Calculated properties

Task: estimate the MACE-MPA-0+D3(BJ) (machine-learned potential) result for Yb₂SO in P4/mmm.
Answer: C44 23.12 GPa, Poisson's ratio (Hill) 0.310, polycrystalline longitudinal elastic wave velocity v_l 4.256 km s⁻¹, polycrystalline transverse sound velocity 2.233 km s⁻¹ and elastic Debye temperature θ_D 286.8 K

Task: estimate the WC result for Au in Fm-3m.
Answer: C44 34.78 GPa, Poisson's ratio (Hill) 0.435, polycrystalline longitudinal elastic wave velocity v_l 3.273 km s⁻¹, polycrystalline transverse sound velocity 1.110 km s⁻¹ and elastic Debye temperature θ_D 145.8 K
Experiment gives Au (Fm-3m) a C44 of 43.6 GPa (single crystal, 298 K), a Poisson's ratio of 0.412 (isotropic-solid value), a longitudinal speed of sound of 3.24 km/s (polycrystal, 295 K), a transverse speed of sound of 1200 m/s (293 K, hard drawn) and a Debye temperature of 170 K (fcc, 298 K).

Task: estimate the SevenNet-l3i5 (machine-learned potential) result for Hf₇NbC₄ in R3m.
Answer: C44 48.14 GPa

Task: estimate the PET-OMat-S (machine-learned potential) result for Mn2Co4GeSb in R-3m.
Answer: C44 69.44 GPa

Q: What does PET-MAD-S 1.6 (machine-learned potential) give for ordered GeS₀.₅Se₀.₅ in R3̄m?
A: The C44 is 54.96 GPa, the Poisson's ratio (Hill) is 0.242, the polycrystalline longitudinal elastic wave velocity v_l is 4.573 km s⁻¹, the polycrystalline transverse sound velocity is 2.668 km s⁻¹ and the elastic Debye temperature θ_D is 318.6 K.

Q: What does DFT-PBEsol give for Ti in Fm-3m?
A: The C44 is 58.41 GPa, the Poisson's ratio (Hill) is 0.353, the polycrystalline longitudinal elastic wave velocity v_l is 5.913 km s⁻¹, the polycrystalline transverse sound velocity is 2.815 km s⁻¹ and the elastic Debye temperature θ_D is 369.2 K.
When Ti (P63/mmc) is measured, the Poisson's ratio is 0.34 (>99% purity) and the transverse speed of sound is 3.125 km/s (polycrystal, 295 K). When Ti (phase not stated) is measured, the longitudinal speed of sound is 6070 m/s, or 6.07 km/s (polycrystal, 293 K, isotropic, unbounded solid) and the Debye temperature is 420 K (mostly from low-temperature calorimetry).

Task: estimate the PET-OMAD-S (machine-learned potential) result for CdZn₂Te₃ in P3m1.
Answer: C44 17.07 GPa, Poisson's ratio (Hill) 0.311, polycrystalline longitudinal elastic wave velocity v_l 3.500 km s⁻¹, polycrystalline transverse sound velocity 1.833 km s⁻¹ and elastic Debye temperature θ_D 196.4 K

Task: estimate the DFT (r2SCAN) result for In2NSb in P-4m2.
Answer: C44 22.51 GPa

Task: estimate the PET-OMat-S (machine-learned potential) result for MnFeGe₂ in P6/mmm.
Answer: C44 74.95 GPa

Q: What does PET-OMAD-S (machine-learned potential) give for Cd2AsH in P4/mmm?
A: The C44 is 22.11 GPa and the Poisson's ratio (Hill) is 0.348.

Q: What does MACE-MPA-0 (machine-learned potential) give for CoCu₃Al₃ in R3m?
A: The C44 is 43.07 GPa.

Q: What does GFN1-xTB (tight binding) give for Ga₂AlPAs₂ in P3m1?
A: The C44 is 26.94 GPa.

Q: What does DFT-PBEsol give for MoAl in R-3m?
A: The C44 is 45.89 GPa.

Task: estimate the MACE-MPA-0 (machine-learned potential) result for CoNiSn₄ in P4/nmm.
Answer: C44 24.85 GPa

Task: estimate the MACE-MPA-0 (machine-learned potential) result for SrAl2TiO6 in P4/mmm.
Answer: C44 89.60 GPa, Poisson's ratio (Hill) 0.261, polycrystalline longitudinal elastic wave velocity v_l 8.311 km s⁻¹, polycrystalline transverse sound velocity 4.724 km s⁻¹ and elastic Debye temperature θ_D 722.5 K

Task: estimate the MACE-MPA-0 (machine-learned potential) result for ordered Cd₀.₂Mg₀.₈Se₀.₂Te₀.₈ in R3̄m.
Answer: C44 20.48 GPa, Poisson's ratio (Hill) 0.289, polycrystalline longitudinal elastic wave velocity v_l 3.792 km s⁻¹, polycrystalline transverse sound velocity 2.066 km s⁻¹ and elastic Debye temperature θ_D 231.7 K

Q: What does DFT-PBE give for Rh in Fm-3m?
A: The C44 is 178.7 GPa, the Poisson's ratio (Hill) is 0.255, the polycrystalline longitudinal elastic wave velocity v_l is 6.104 km s⁻¹, the polycrystalline transverse sound velocity is 3.499 km s⁻¹ and the elastic Debye temperature θ_D is 478.5 K.
Measurements on Rh (Fm-3m) find a C44 of 184 GPa (fcc, 300 K), a Poisson's ratio of 0.26 (fcc), a longitudinal speed of sound of 6190 m/s, a transverse speed of sound of 3470 m/s, or 3.47 km/s and a Debye temperature of 480 K (low-temperature value).

Q: What does SevenNet-l3i5 (machine-learned potential) give for Mg₆TeSO₁₂ in R3̄?
A: The C44 is 66.05 GPa, the Poisson's ratio (Hill) is 0.297, the polycrystalline longitudinal elastic wave velocity v_l is 7.637 km s⁻¹, the polycrystalline transverse sound velocity is 4.100 km s⁻¹ and the elastic Debye temperature θ_D is 618.0 K.

Q: What does DFT-PBEsol give for BaAgBi in P6₃/mmc?
A: The C44 is 23.41 GPa, the Poisson's ratio (Hill) is 0.241, the polycrystalline longitudinal elastic wave velocity v_l is 3.038 km s⁻¹, the polycrystalline transverse sound velocity is 1.775 km s⁻¹ and the elastic Debye temperature θ_D is 184.7 K.
In experiments on BaAgBi (P63/mmc), the Debye temperature is 173 K (single crystal, calorimetric, low-temperature Cp/T fit with T^3 and T^5 terms).

Q: What does PET-OMAD-S (machine-learned potential) give for YScGaN₃ in P3m1?
A: The C44 is 71.81 GPa, the Poisson's ratio (Hill) is 0.329, the polycrystalline longitudinal elastic wave velocity v_l is 6.938 km s⁻¹, the polycrystalline transverse sound velocity is 3.502 km s⁻¹ and the elastic Debye temperature θ_D is 516.8 K.

Q: What does DFT-PBE give for β-tritin tetranitride in P6₃/m?
A: The C44 is 33.29 GPa, the Poisson's ratio (Hill) is 0.355, the empirically estimated Vickers hardness is 5.221 GPa, the polycrystalline longitudinal elastic wave velocity v_l is 5.191 km s⁻¹, the polycrystalline transverse sound velocity is 2.463 km s⁻¹ and the elastic Debye temperature θ_D is 319.9 K.
As measured, Sn3N4 (γ, spinel, Fd-3m) has a Vickers hardness of 11 GPa.

Q: What does PBE+D3(BJ) give for SnSeTe in P3m1 (cell parameters taken from PtSeTe)?
A: The C44 is 45.66 GPa.

Q: What does DFT-PBEsol give for Ag (metallic silver)?
A: The C44 is 53.59 GPa, the Poisson's ratio (Hill) is 0.365, the polycrystalline longitudinal elastic wave velocity v_l is 3.920 km s⁻¹, the polycrystalline transverse sound velocity is 1.807 km s⁻¹ and the elastic Debye temperature θ_D is 237.4 K.
As measured, Ag (Fm-3m) has a C44 of 45.4 GPa (fcc, single crystal, 298 K, adiabatic), a Poisson's ratio of 0.37 (fcc, 298 K), a longitudinal speed of sound of 3690 m/s, or 3.69 km/s (polycrystal), a transverse speed of sound of 1.59 km/s (polycrystal, 293 K) and a Debye temperature of 215 K (representative value).

Q: What does MACE-MPA-0 (machine-learned potential) give for GeSi3 in R-3m?
A: The C44 is 40.40 GPa, the Poisson's ratio (Hill) is 0.262, the empirically estimated Vickers hardness is 6.939 GPa, the polycrystalline longitudinal elastic wave velocity v_l is 6.787 km s⁻¹, the polycrystalline transverse sound velocity is 3.854 km s⁻¹ and the elastic Debye temperature θ_D is 462.0 K.